Calculated properties

| crystal | space group | system | theory | remark | result | measured |
|---|---|---|---|---|---|---|
| NaBTiO4 | I-4 | (100) surface plane, slab thickness = 12.3 Å | BLYP | - | theoretical bandgap energy 0.85 eV | - |
| MgHf2Zr | P4mm | (110) surface plane, slab thickness = 4.4 Å | rev-vdW-DF2 | - | work function 3.83 eV | - |
| Hf5Co4Zn | P4/mmm | (110) surface plane, slab thickness = 6.7 Å | MACE-MPA-0 (machine-learned potential) | - | surface energy γ 1.64 J m⁻² | - |
| FeGa2Al6 | P-62m | (10-10) surface plane, slab thickness = 6.1 Å | DFT-r2SCAN | - | work function 4.28 eV | - |
| CsIO3 | Pmn21 | - | GW (G₀W₀@HSE06) | - | theoretical bandgap energy 5.44 eV | CsIO3 (R3m): band gap = 4.2 eV (powder) |
| Cd2ZnSSe2 | Cmc21 | - | DFT-r2SCAN | - | V/N 25.4 A^3/atom | - |
| Ti8Al2CN3O2 | Cm | - | DFT-r2SCAN | - | D_calc 4.718 g/cm3; mean NN distance 2.182 Å; lattice parameter along the a axis 24.31 Å; b lattice parameter 2.990 Å; lattice parameter c 5.183 Å; conventional unit cell angle β 102.3 ° | - |
| post-perovskite MgGeO3 | - | Pb_Ge defect, 1-in-6 replacement | PET-OMat-S (machine-learned potential) | - | substitution energy 3.19 eV | - |
| Sc2VAlO6 | R3 | Mn substituting for V, 1 in 4 | DFT-r2SCAN | - | lattice parameter along the a axis 5.134 Å; lattice parameter c 13.63 Å; avg. dopant–NN distance (6 neighbors) 2.119 Å; relative change in volume per atom 0.560 % | - |
| Mg2Rh | Cmcm | neutral V_Mg defect (12-fold site), Mg-rich environment, 36 atoms per supercell | DFT-HSE06 | doubtful: it includes the strain energy of another functional's geometry | energy of formation 0.81 eV | - |
| Ru2CoCuAl2 | P4/mmm | - | DFT-PBEsol | - | density of states N(E) averaged over approximately EF ± 0.2 eV 1.075 states/eV per atom | - |
| TaNbIn | I4mm | (100) surface plane, slab thickness = 8.7 Å | r²SCAN+rVV10+SOC | - | work function 3.83 eV | - |
| Cs5HBr4 | I4/mmm | - | DFT-r2SCAN | - | V/N 46.9 A^3/atom | - |
| Ba2MnN4 | Fmmm | - | DFT (LDA) | doubtful | magnetic moment 0.14 Bohr magnetons per atom | - |
| GaAl3Sb4 | P3m1 | Cd_Ga defect, 1-in-4 replacement | DFT-HSE06 | - | substitution energy 0.90 eV | - |
| Pb4SnSe5 | Immm | (100) surface plane, slab thickness = 8.6 Å | PET-OMat-S (machine-learned potential) | - | surface energy γ 0.22 J m⁻² | - |
| RbCaH3 | Pm-3m | Y substituting for Ca, 1 in 8 | BLYP | - | substitution energy 0.94 eV | - |
| TiSi2 | P3212 | Bi_Ti defect, 1-in-9 replacement | DFT-r2SCAN | - | substitution energy 5.51 eV | - |
| GeBiGaTe4 | C2/m | atomically thin sheet, 1L | DFT-HSE06 | - | theoretical bandgap energy 0.00 eV | - |
| Ta3Cr2Mn | Cmmm | - | PET-OMat-S (machine-learned potential) | - | bulk modulus B0 221 GPa | - |
| TiV2Sb | P42/mmc | neutral V vacancy, 32-atom cell, from the pure elements | DFT (LDA) | doubtful: it includes the strain energy of another functional's geometry | energy of formation 1.74 eV | - |
| Mg3S2Se | Cc | (010) surface plane, slab thickness = 18.3 Å | HISS | - | theoretical minimum direct band gap 4.480 eV | - |
| SrNi2Sb2 | P4/nmm | neutral Ni vacancy (5-fold site), 30-atom cell | DFT-r2SCAN | - | density of states N(E) averaged over approximately EF ± 0.4 eV 0.549 states/eV per atom | - |
| Y3AuZn2 | P4/mmm | (110) surface plane, slab thickness = 7.5 Å | DFT-r2SCAN | - | density of states N(E) averaged over approximately EF ± 0.2 eV 0.877 states/eV per atom | - |
| CoNi3Al3 | Imm2 | (100) surface plane, slab thickness = 5.3 Å | DFT-HSE06 | doubtful: the cells may be in different spin or electronic states, so their differences needn't come from the stated change | work function 4.11 eV | - |
| CaCuO2 | Cmmm | (110) surface plane, slab thickness = 8.1 Å | PET-MAD-S 1.6 (machine-learned potential) | - | surface energy γ 1.40 J m⁻² | - |
| CdAlAsSe | R3m | (11-20) surface plane, slab thickness = 6.2 Å | DFT-PBEsol | - | ionisation energy 5.52 eV | - |
| TiMo2Mn | F-43m | - | mBEEF | - | density of states N(E) averaged over approximately EF ± 0.4 eV 0.748 states/eV per atom | - |
| chalcopyrite CuInS2 | - | As_In defect, 1-in-8 replacement | DFT-PBEsol | - | substitution energy 1.99 eV | - |
| η-Fe5Si3 | - | Cu_Fe defect (8-fold site), 1-in-20 replacement | MACE-MPA-0 (machine-learned potential) | - | substitution energy 0.86 eV | - |
| Ba3Mg2 | P4/mmm | (110) surface, 9.1 Å film | r²SCAN+SOC | - | work function 2.46 eV | - |
| rock-salt HfN | Fm-3m | - | DFT-PBEsol | - | lattice parameter along the a axis 4.490 Å | a = 4.52 Å (fcc) |